K2Na4MnCl8 in I4/mmm by DFT-PBEsol -> average volume per atom 26.3 Å³ per atom
AlCu in R-3m by DFT-PBE -> average volume per atom 13.8 Å³ per atom [measured: AlCu (C2/m): volume = 14.03 Å³/atom (diffraction)]